DFT results

thiogallate-type cadmium aluminum selenide by HSE06 -> formation energy from the elements -0.96 eV atom⁻¹
RbCr3O8 (C2/m) by r2SCAN+rVV10 -> formation energy from the elements -2.09 eV atom⁻¹
ZrIBr (R-3m) by PBE -> calculated offset of the lowest direct gap above the band gap Eg in a free-standing single layer 0.58 eV, monolayer ionization potential 3.60 eV, vacuum level difference across the freestanding monolayer 0.42 eV, calculated bandgap difference ΔEg (isolated layer minus bulk crystal) 0.52 eV, net magnetic moment per unit area of a freestanding monolayer 0 μB per nm²
Th2AsON (Cmmm) by HSE06 -> formation energy from the elements -2.41 eV atom⁻¹
KTlS (P63/mmc) by r2SCAN -> crystal density 5.36 g/cm³, ΔE vs. competing phases 140 meV per atom, cohesive energy of the solid 2.71 eV atom⁻¹
Gd6Co2Sn (Immm) by PBE -> atomic volume 26.0 A^3/atom
ferroelectric RbH2PO4 (Fdd2) by HSE06 -> atomic volume 13.7 A^3/atom; vs experiment: volume 13.04 Å³/atom (diffraction)
Bi2MgO6 (magnesium bismuthate) (P42/mnm) by r2SCAN -> magnetic moment per atom 0.00 μB per atom
AlO(OH) (aluminum oxide hydroxide) (Cm) by PBE0 -> calculated VBM–CBM gap 8.59 eV
Rb2KP (P63/mmc) by HSE06 -> calculated VBM–CBM gap 0.60 eV
PbHfO3 (lead hafnate) (R3m) by r2SCAN+rVV10 -> crystal density 10.12 g/cm³, ΔE vs. competing phases 14 meV per atom, cohesive energy of the solid 6.48 eV atom⁻¹
CsLaF4 (P4/mmm) by evGW0 from PBE -> minimum direct band gap (evGW0) 10.28 eV
CsAu3Tl2Sb2 (R-3m), non-spin-polarized by r2SCAN+rVV10 -> incompressibility 30 GPa
BaAl2Te4 (P4/nbm) by HSE06 -> calculated VBM–CBM gap 2.33 eV
Rb3MnO4 (I-42m) by PBE -> magnetic moment per atom 0.00 μB per atom
Lu2Se3 (Pnma) by r2SCAN+rVV10 -> formation energy from the elements -2.04 eV atom⁻¹
La3CBr5 (C2/c) by r2SCAN+rVV10 -> crystal density 5.11 g/cm³, ΔE vs. competing phases -6 meV per atom, cohesive energy of the solid 4.99 eV atom⁻¹
Cs2CaI2Cl2 (I4/mmm) by r2SCAN -> magnetic moment per atom 0.00 μB per atom
AgCdF4 (C2/m) by r2SCAN -> highest magnetic moment on any atom 0.58 μB, μ0M 0.00 T, energy advantage of parallel spin alignment over the best alternative arrangement -3 meV per magnetic atom
K2CoPdF6 (P4/mmm) by r2SCAN+U fit to orders, Monte Carlo -> Néel temperature TN from a fit to the energies of magnetic orderings 607 K
Na4Ra2SnAs4 (P63cm) by r2SCAN+rVV10 (remark: the crystal is unstable) -> −ΔE_rxn for O2 uptake 8.65 eV per molecule
Ag3F13 (P-1) by PBE -> crystal density 3.38 g/cm³, ΔE vs. competing phases 58 meV per atom, cohesive energy of the solid 2.13 eV atom⁻¹
YOs (Pm-3m) by r2SCAN -> shear modulus 54 GPa, modulus of elasticity 144 GPa
Ca2Mn2O5 (Pbam) by r2SCAN -> crystal density 4.41 g/cm³, ΔE vs. competing phases 7 meV per atom, cohesive energy of the solid 5.41 eV atom⁻¹